Within GW (G₀W₀@HSE06), LaCuOS (P4/nmm) is found to have a calculated bandgap of 3.06 eV. As measured, it has a band gap of 3.14 eV (tetragonal layered LaCuOS-type, powder, optical absorption edge).